DFT results

Q: What does r2SCAN+SOC give for Ti4VIn3 (I4/mmm) (+2% uniaxial strain along [100])?
A: The calculated band-gap energy is 0.0 eV.

Task: estimate the HSE06 hybrid DFT result for Ba2GaNbO6 (P4/mmm) (under uniaxial strain of -0.8% in the [100] direction).
Answer: calculated band-gap energy 2.1 eV

Task: estimate the SCAN0 result for Ba2OTe (P4/nmm) (-2% biaxial strain parallel to (001)).
Answer: calculated band-gap energy 3.5 eV
When Ba2OTe (P4/nmm) is measured, the optical gap is 2.93 eV (for light polarised perpendicular to c, at an unstated temperature, by optical absorption, on a thin flake of a single crystal).

Task: estimate the HSE12s result for Hf2SnS5Te (P3m1).
Answer: calculated band-gap energy 0.0 eV

Task: estimate the r2SCAN+SOC result for WMoPAs3 (Cm).
Answer: calculated band-gap energy 0.0 eV

Task: estimate the DFT (PBEsol) result for Pd2AuCoSn4 (P-3m1).
Answer: calculated band-gap energy 0.0 eV

Q: What does GW (G0W0 from r2SCAN) give for C11H15CuCl2N2O2 (P1) (on the lattice of C11H15AuCl2N2O2)?
A: The calculated band-gap energy is 2.7 eV.

Q: What does r2SCAN meta-GGA give for BaSrMnZn2As2O2 (I4mm) (+0.5% biaxial strain in the (001) plane)?
A: The calculated band-gap energy is 0.0 eV.

Task: estimate the HSE06 hybrid DFT result for L21 MnPd2In ((001)-plane biaxial strain: +3%, cell clamped out of plane).
Answer: calculated band-gap energy 0.0 eV

Task: estimate the r2SCAN meta-GGA result for Hg3Mg5S7Se (P3m1) (-2% biaxial strain parallel to (0001)).
Answer: calculated band-gap energy 0.9 eV

Q: What does HSE06 hybrid DFT give for RhAsS (Pmn21)?
A: The calculated band-gap energy is 0.8 eV.
Experiment gives RhAsS (phase not stated) a band gap of 1.2 eV.

Task: estimate the DFT (PBEsol) result for HgS (R3m) (on the lattice of CdS).
Answer: calculated band-gap energy 0.0 eV
In the lab, unstrained HgS (α (cinnabar, hexagonal), P3121) shows a band gap of 2.0 eV.

Task: estimate the PBEsol+D3(BJ) result for C4H12I4N2 (P-1).
Answer: calculated band-gap energy 1.5 eV

Task: estimate the HSE06 hybrid DFT result for Ba4NiAu (C2/m).
Answer: calculated band-gap energy 0.0 eV

Q: What does HSE12 give for Ga4Al3InAs6P2 (Cm)?
A: The calculated band-gap energy is 2.0 eV.

Q: What does vdW-DF give for Sb3Se4 (R-3m) (-3.6% uniaxial deformation along [11-20], cell otherwise fixed)?
A: The calculated band-gap energy is 0.0 eV.